First-principles data

Compound & Symmetry & Case & experimental value & Theory & Volume per atom [Å3/atom] \\
\hline
Ru2CoHf3B3 & Amm2 & - & - & MACE-MPA-0 (machine-learned potential) & 13 \\
HgTe & F-43m & - & volume = 33.85 Å³/atom (diffraction) & PBE & 37 \\
GaCuOTe & R3m & at 2 GPa & - & r2SCAN & 16 \\
CoPdOSe & R3m & -1.5% uniaxial strain along [0001] & - & CHGNet 0.3.0 (machine-learned potential) & 15 \\
Hf3Nb2Se10 & I4/mmm & - & - & MACE-MPA-0 (machine-learned potential) & 23 \\
In2AlSbAs2 & P3m1 & +1.6% biaxial strain in the (0001) plane & - & revPBE & 31 \\
SnCdS2 & R3m & -0.75% uniaxial strain along [1-100] & - & r²SCAN+rVV10 & 27 \\
FeRu & Cmmm & - & - & PBE & 13 \\
GaIn3N3As & Amm2 & - & - & GFN1-xTB (tight binding) & 18 \\
Ir2B3 & C2/m & -0.75% uniaxial strain along [001] & - & r2SCAN & 10 \\
Ta4Nb4SiCN4 & C222 & - & - & PBEsol & 13 \\
ThCr2Si2-type Pd2SrSb2 & - & - & - & MS2 & 23 \\
HgY & Pm-3m & -1% biaxial strain in the (001) plane & unstrained HgY (Pm-3m): volume = 24.92 Å³/atom (diffraction) & PET-OMat-S (machine-learned potential) & 26 \\
Ti2CaBaO6 & Pmm2 & +4.5% uniaxial strain along [010] & - & r2SCAN & 13 \\
ZnCdS2 & R3m & - & - & optB88-vdW & 23 \\
TiSiC2 & P63mc & - & - & LDA & 11 \\
WMoSe4 & P-3m1 & - & - & LDA & 20 \\
Sn2CO2 & I-4m2 & at 1.5 GPa & - & PBEsol & 14 \\
SnCdO3 & R32 & +2% biaxial strain in the (11-20) plane & - & PBE+D3 & 14 \\
CoNiP2 & P4/mmm & - & - & LDA & 11 \\
NiPdPtFe & Pmmm & - & - & PBE & 14 \\
SnCdSi2O7 & C2 & - & - & SevenNet-0 (machine-learned potential) & 12 \\
SiGe & Pm & - & - & optB86b-vdW & 22 \\
1T-TiSe2 & P-3m1 & +3% biaxial strain in the (0001) plane & unstrained TiSe2 (P-3m1): volume = 21.60 Å³/atom (diffraction) & PBE+D3(BJ) & 21 \\
Nb2TaZr2N5 & R3m & -1.5% biaxial strain in the (0001) plane & - & PBEsol & 11 \\
PtTiTe4 & P2/m & at 4 GPa & - & PBE+D3(BJ) & 24 \\
HfZr2TaSi4 & Pmmm & at 3 GPa & - & PBEsol & 16 \\
NdTlTe2 & R-3m & - & - & PBEsol & 34 \\
PtNi3Si4 & Pm & at 5 GPa & - & PET-OMat-S (machine-learned potential) & 13 \\
Ti2ScYO7 & C2 & - & - & SevenNet-l3i5 (machine-learned potential) & 14 \\
Ga6AlSb7 & R3m & - & - & PET-OMat-S (machine-learned potential) & 30 \\
Ni4CoSrAs3 & Cmcm & - & - & PBE & 15 \\